Computed values

compound; symmetry; case; method; remark; result; expt.
B2 ScAg; Pm-3m, No. 221; -; GGA-PBEsol; -; "unit-cell parameter a 3.382 angstrom; crystal density 6.559 g/cm³; average nearest-neighbor distance 2.929 angstrom"; a = 3.412 Å (diffraction)
ThBiTe; P4/nmm, No. 129; -; GGA-PBEsol; -; atomic volume 30 A^3/atom; -
Sr2RuPbO6; I4/m, No. 87; -; r²SCAN; -; maximum local spin moment 1.459 μB; -
V3Sb2O8; P2_1/c, No. 14; -; PBE+U; -; maximum local spin moment 2.580 μB; -
CoPdNi; I4mm, No. 107; -; GGA-PBE; -; "density of states within about 0.2 eV of the Fermi energy 1.109 states/eV per atom; Fermi-surface average of vF 3.038 10⁵ m/s; spin polarization near the Fermi level -69.12 %; maximum local spin moment 1.856 μB"; -
K2HgSiSe4; I-4, No. 82; -; HSE06@PBE; -; calculated bandgap energy 2.2 eV; -
InGaAlSb3; Imm2, No. 44; +3% shear strain between [010] and [100]; PET-OMat-S (machine-learned potential); without LO-TO splitting; highest phonon wavenumber at q = 0 (without LO–TO splitting) 305 cm^-1; -
HfZr2GeO8; P-4m2, No. 115; -; GGA-PBE; -; electron effective mass m* 0.36 m_e; -
B11 TiCu; -; -; AM05; doubtful: it includes the strain energy of another functional's geometry; E_f -0.2 eV per atom; formation enthalpy -19.2 kJ/mol (powder, high-temperature calorimetry)
TiTaAlC; P-6m2; -; r²SCAN; doubtful: it includes the strain energy of another functional's geometry; energy measured from that of the P-3m1 ordering with an unlike-pair fraction of 0% -33.57 meV atom⁻¹; -
antimony(III) sulfide (Sb2S3); R-3m, No. 166; -1.5% biaxial strain in the (0001) plane, other dimensions held; PBE+D3(BJ); -; "strain energy 4.474 meV atom⁻¹; ⟨σ∥⟩ (tension positive) -2.082 GPa"; -
ordered Ga0.25Al0.75N; Cm, No. 8; -; HSE03; -; calculated bandgap energy 4.7 eV; Ga0.25Al0.75N (alloy, P63mc): band gap 5.2 eV (film, doped, 295 K, photoluminescence)
K4CrPtF12; R-3m, No. 166; -; HSEsol; -; calculated bandgap energy 0.0 eV; -
ordered Sn0.5Si0.125Ge0.375; P3m1, No. 156; -; GGA-PBEsol; -; "unit-cell parameter a 4.294 angstrom; unit-cell edge length c 14.05 angstrom; crystal density 5.333 g/cm³; average nearest-neighbor distance 2.622 angstrom; minimum first-shell coordination distance d_min of Sn 2.591 angstrom; maximum first-shell bond length around tin 2.659 angstrom"; -
ordered MoSe0.5Te1.5; P3m1, No. 156; +1.5% biaxial strain in the (0001) plane; rev-vdW-DF2; -; "unit-cell parameter a 3.528 angstrom; unit-cell edge length c 13.69 angstrom; crystal density 7.356 g/cm³; average nearest-neighbor distance 2.682 angstrom; minimum first-shell coordination distance d_min of Mo 2.582 angstrom; maximum first-shell bond length around molybdenum 2.740 angstrom"; -
cubic barium titanium oxide; Pm-3m, No. 221; -; LDA; -; compression modulus 195 GPa; bulk modulus 200 GPa (cubic perovskite)